Q: What does r2SCAN give for WC-type molybdenum mononitride?
A: The cell length a is 2.862 Å, the lattice parameter c is 2.841 Å, the density is 9.063 g/cm3 and the average nearest-neighbour interatomic distance is 2.179 Å.
In the lab, it shows a = 2.86, c = 2.8 Å (Bh (WC type)). In the lab, MoN (hexagonal) shows a density of 9.18 g/cm³ (theoretical density).

Task: estimate the r2SCAN result for tetragonal ordered Sr₀.₅Ca₀.₅O [P4/mmm].
Answer: cell length a 3.534 Å, lattice parameter c 4.993 Å, density 4.253 g/cm3, average nearest-neighbour interatomic distance 2.497 Å and mean separation ⟨d⟩ between calcium and its 6 closest neighbors 2.498 Å

Task: estimate the r2SCAN result for hexagonal Ti₆CuTe₂ [P6̄2m].
Answer: cell length a 7.110 Å, lattice parameter c 3.621 Å, density 6.348 g/cm3 and average nearest-neighbour interatomic distance 2.659 Å

Task: estimate the r2SCAN result for orthorhombic MgTaPt₂ [Pmm2].
Answer: cell length a 2.806 Å, unit cell dimension b 4.724 Å, lattice parameter c 4.858 Å, density 15.36 g/cm3 and average nearest-neighbour interatomic distance 2.755 Å

Task: estimate the r2SCAN result for Cu3Au-type MnPt₃ (-1% biaxial strain in the (111) plane).
Answer: cell length a 3.894 Å, density 18.01 g/cm3, average nearest-neighbour interatomic distance 2.737 Å, shortest Mn–X distance (X in the first shell) 2.737 Å, first-shell Mn bond distance (max.) 2.770 Å and lattice strain Δd/d0 of the (111) planes 0.786 %
When unstrained MnPt3 (Pm-3m) is measured, a = 3.9 Å (diffraction).

Task: estimate the r2SCAN result for trigonal Rb₂LiIrBr₆ [P3̄m1] (-1.2% biaxial strain in the (11-20) plane).
Answer: cell length a 7.340 Å, lattice parameter c 6.365 Å, density 4.709 g/cm3, average nearest-neighbour interatomic distance 2.742 Å, shortest Br–X distance (X in the first shell) 2.509 Å and first-shell Br bond distance (max.) 2.684 Å

Q: What does r2SCAN give for K2InBr5 [C2] (remark: doubtful: two programs disagree under PBEsol)?
A: The cell length a is 13.92 Å.

Q: What does r2SCAN give for tetragonal LaIr₂B₂C [I4/mmm]?
A: The cell length a is 3.875 Å, the lattice parameter c is 10.49 Å, the density is 11.74 g/cm3 and the average nearest-neighbour interatomic distance is 1.958 Å.

Q: What does r2SCAN give for tetragonal MoCuAl₂ [P4/mmm]?
A: The cell length a is 3.996 Å, the lattice parameter c is 3.497 Å, the density is 6.349 g/cm3 and the average nearest-neighbour interatomic distance is 2.655 Å.

Q: What does r2SCAN give for hexagonal AgCuGa₂O₄ [P6̄m2]?
A: The cell length a is 2.976 Å, the lattice parameter c is 11.92 Å, the density is 6.808 g/cm3 and the average nearest-neighbour interatomic distance is 1.951 Å.

Task: estimate the r2SCAN result for orthorhombic Ta₂NbWRu₂ [Cmmm].
Answer: cell length a 4.467 Å, unit cell dimension b 13.55 Å, lattice parameter c 3.185 Å, density 14.48 g/cm3 and average nearest-neighbour interatomic distance 2.741 Å

Task: estimate the r2SCAN result for tetragonal Mg₃BN₃ (magnesium boronitride) [P4/mmm].
Answer: cell length a 3.077 Å, lattice parameter c 7.846 Å, density 2.810 g/cm3, average nearest-neighbour interatomic distance 1.749 Å, shortest B–X distance (X in the first shell) 1.340 Å and first-shell B bond distance (max.) 1.340 Å
Experimentally, Mg3BN3 (tetragonal, high-pressure phase) has a density of 2.75 g/cm³.

Task: estimate the r2SCAN result for tetragonal Ni₅SiP [P4/mmm].
Answer: cell length a 3.562 Å, lattice parameter c 6.021 Å, density 7.664 g/cm3 and average nearest-neighbour interatomic distance 2.286 Å

Task: estimate the r2SCAN result for PtPdNi2Si2 [P4mm] (-1.6% uniaxial strain along [001]).
Answer: cell length a 3.564 Å, lattice parameter c 5.924 Å, density 10.48 g/cm3, average nearest-neighbour interatomic distance 2.304 Å, shortest Pt–X distance (X in the first shell) 2.349 Å and first-shell Pt bond distance (max.) 2.999 Å

Task: estimate the r2SCAN result for tetragonal AgAlSe₂ (silver aluminium diselenide) [P4₂/m].
Answer: cell length a 6.264 Å, lattice parameter c 6.120 Å, density 4.050 g/cm3 and average nearest-neighbour interatomic distance 2.438 Å
In experiments on AgAlSe2 (chalcopyrite, I-42d), the density is 5.07 g/cm³ (X-ray).

Q: What does r2SCAN give for tetragonal YV₂Ga₂ [I4/mmm] (at 5 GPa)?
A: The cell length a is 3.771 Å, the lattice parameter c is 11.82 Å, the density is 6.524 g/cm3, the average nearest-neighbour interatomic distance is 2.603 Å, the shortest Ga–X distance (X in the first shell) is 2.491 Å and the first-shell Ga bond distance (max.) is 2.545 Å.